[PBEsol] isoferroplatinum (FePt3), (001) biaxial strain, ε = +0.8% (remark: not the ground state): magnetic moment per atom = 1.07 μB/atom [lab value: unstrained FePt3 (disordered, Fm-3m): saturation moment per atom = 1 μB (disordered by plastic deformation, 24.9 at.% Fe)]
[r2SCAN] Cs3RbPd2Se4 (C2) (remark: doubtful: the k-mesh, or the interpolation on it, may be too coarse): static ε_r = 9.3
[r2SCAN] Ga3AlAs2N2 (Cmm2): E_f = -0.34 eV/atom
[optB86b-vdW] Ti2GaC (R-3m): DOS near E_F (about ±0.2 eV) = 0.357 states/eV per atom, mean magnitude of the group velocity on the Fermi surface = 4.189 10⁵ m/s
[optB88-vdW] BaMgAg2Zn (Imm2): volume per atom = 24.7 Å³ per atom
[LDA] LaCr2Si2C (P4/mmm), [001] axis strained by +1%, remaining dimensions unchanged: DOS near E_F (about ±0.2 eV) = 0.731 states/eV per atom, energy relative to the unstrained structure = 1.196 meV atom⁻¹, stress along the uniaxial loading direction (positive for tension) = 2.816 GPa
[HISS] Ta4Pd (Fmmm): minimum optical phonon frequency ω_min at the Γ point (imaginary modes negative) = 30.70 cm⁻¹
[HSE06] SrPdAuSi2 (I-4m2), +2.4% [110] uniaxial strain: theoretical electronic band gap = 0.00 eV
[r2SCAN] AlIn3P3Sb (Pm), [100] axis strained by +2.4%, remaining dimensions unchanged (remark: without LO-TO splitting): top zone-centre optical mode = 404 cm⁻¹
[rev-vdW-DF2] CuAu2PdIn (P3m1): DOS near E_F (about ±0.2 eV) = 0.415 states/eV per atom
[PET-OMat-S (machine-learned potential)] Lu2S2Te (Immm) (remark: without LO-TO splitting): top zone-centre optical mode = 308 cm⁻¹
[PBEsol] CaZn2Al2Se6 (P1): minimum optical phonon frequency ω_min at the Γ point (imaginary modes negative) = 50.60 cm⁻¹, mean high-frequency relative permittivity = 6.098, orientationally averaged refractive index in the long-wavelength limit = 2.469
[HSE06+D3] AsSCl (P21/m): theoretical electronic band gap = 1.93 eV
[r2SCAN] CdHg3Te4 (Amm2): minimum optical phonon frequency ω_min at the Γ point (imaginary modes negative) = 16.33 cm⁻¹
[LDA] TlVF6 (R-3m) (remark: doubtful): conduction-band effective mass = 1.74 m₀
[HSE06] ordered Cd0.25Zn0.75S (R3m), under 6 GPa: theoretical min. direct gap = 2.901 eV [lab value: Cd0.25Zn0.75S (alloy, P63mc): band gap = 3.2 eV (film, optical absorption)]